With GGA-PBEsol, we obtain for ZrHgS2 (space group R-3m, #166) (remark: doubtful: it relaxed to a cell whose proportions differ from the given one's by over 8%) a bulk modulus B0 of 25 GPa.

Calculations on a substitutional O impurity at the F site (OF) in NiRhF6 (space group R-3, #148) (16.7% O) with HLE17 yield a maximum site-projected spin moment of 1.659 Bohr magnetons.

Calculations on neutral C at an interstitial site (C_i) in Fe3GaSi2 (space group P6/mmm, #191) (36-atom cell) with r²SCAN yield a density of states within about 0.4 eV of the Fermi energy of 0.437 states/eV per atom, a DOS spin polarization near EF of -24.19 % and a maximum site-projected spin moment of 2.067 Bohr magnetons.

Calculations on Sc2InN3 (space group P4/nmm, #129) with vdW-DF2 (remark: doubtful: it includes the strain energy of another functional's geometry) yield an enthalpy of formation of -1.32 eV per atom.

Calculations on Mg2FeGa3 (space group P63/mmc, #194) with GGA-PBEsol yield a lattice constant a of 5.207 Å, a length of lattice vector c of 8.068 Å, a ρ_calc of 5.499 g/cm³, a nearest-neighbor distance averaged over all atoms of 2.618 Å and a shortest interatomic distance d_min of 2.499 Å.

Calculations on RbNa2TaSe4 (100) (space group I-42m, #121) (15.1 Å film) with PET-MAD-S 1.6 (machine-learned potential) yield a surface formation energy of 0.21 J/m2.

With HSE, we obtain for NaCl-type CeO (001) (7.4 Å film) a calculated band gap Eg of 0.00 eV.

With PET-OMat-S (machine-learned potential), we obtain for Sc2Ni3Si (10-10) (space group P63/mmc, #194) (12.8 Å film) a surface formation energy of 1.68 J/m2.

With GGA-PBEsol, we obtain for a substitutional Nb impurity at the Ta site (NbTa) in SrTa2O6 (space group P4/mmm, #123) (1 in 8) a substitutional energy of 0.72 eV.

Calculations on a neutral Pt vacancy in Ta6PtSn (space group Pm-3) (32-atom cell) with GGA-PBEsol yield a density of states within about 0.4 eV of the Fermi energy of 1.079 states/eV per atom.

With HSE, we obtain for a neutral As monovacancy (VAs) (site 4 of 5) in InAl7PAs7 (space group Cm, #8) (32-atom cell) a calculated largest energy gap near the Fermi level of 0.474 eV and a calculated electronic gap between occupied and empty levels of 0.000 eV.

With r²SCAN+rVV10, we obtain for a substitutional I impurity at the Se site (ISe) in Bi3SbSeTe5 (space group R3m, #160) (1 in 4) (remark: doubtful: it includes the strain energy of another functional's geometry) a substitutional energy of 0.34 eV.

With r²SCAN, we obtain for CaSbO4 (space group P-1, #2) a conduction-band effective mass of 0.78 m_e.

With BEEF-vdW, we obtain for a substitutional Nb impurity at the Sc site (NbSc) (site 2 of 2) in Sc3ZrGa12 (space group P4/mmm, #123) (1 in 6) (remark: doubtful: it includes the strain energy of another functional's geometry) a substitutional energy of 1.44 eV.

Calculations on Zr2C (11-20) (space group R-3m, #166) (8.3 Å film) with r²SCAN+rVV10 yield a surface formation energy of 2.78 J/m2.

Calculations on a sheet of Hf2ZrNbS8 (space group Pm) (1 layer) with rVV10 yield an enthalpy of formation of -1.44 eV per atom.

Calculations on Se substituting for Cl in Cs2AgInCl6 (space group I4/mmm) (1 in 18) with GGA-PBEsol yield a calculated largest energy gap near the Fermi level of 0.303 eV and a calculated electronic gap between occupied and empty levels of 0.000 eV.

With r²SCAN, we obtain for Fe2Si3 (space group P-3m1, #164) a lattice constant a of 3.807 Å and a length of lattice vector c of 4.633 Å.

Calculations on a neutral Mo monovacancy (VMo) (site 3 of 4) in TiMo7 (space group P4/mmm, #123) (32-atom cell) with HSE12s yield a density of states within about 0.4 eV of the Fermi energy of 0.572 states/eV per atom.

Calculations on Cu2SnS3 (010) (space group Fdd2, #43) (11.4 Å film) with HISS yield an ionization energy of 5.91 eV. As measured, Cu2SnS3 (Cc) has an ionisation energy of 5.18 eV (powder, photoemission yield spectroscopy).

Calculations on SrTl2As2 (space group C2/m, #12) with DFT-LDA yield a density of states within about 0.4 eV of the Fermi energy of 0.137 states/eV per atom.

With r²SCAN+SOC, we obtain for Pt4Pd4Bi (110) (space group I4/mmm, #139) (12.0 Å film) (remark: doubtful: it includes the strain energy of another functional's geometry) a surface formation energy of 1.96 J/m2.

Calculations on FeRu5Sn6 (space group C2/m) with GGA-PBEsol yield a ρ_calc of 9.238 g/cm³, a nearest-neighbor distance averaged over all atoms of 2.651 Å, a lattice constant a of 10.86 Å, a b-axis lattice constant of 8.720 Å, a length of lattice vector c of 5.402 Å and a ∠(a, c) of the conventional cell of 116.5 deg.

Calculations on a neutral Sb monovacancy (VSb) (site 2 of 3) in ScSb3Se6 (space group Cm, #8) (30-atom cell) with r²SCAN+D3(BJ) yield an average displacement of first-nearest-neighbor atoms away from the defect site of 0.030 Å and a largest host-atom relaxation distance of 0.218 Å.